Benchmark for RbCO2N5 (Cc)

Volume: calculated: SevenNet-0 (machine-learned potential) 16.75 Å³/atom; HSE06 hybrid DFT 15.94 Å³/atom; r2SCAN meta-GGA 15.15 Å³/atom; r2SCAN+rVV10 14.39 Å³/atom; DFT (PBEsol) 15.19 Å³/atom | measured: 14.79 Å³/atom (100 K, diffraction)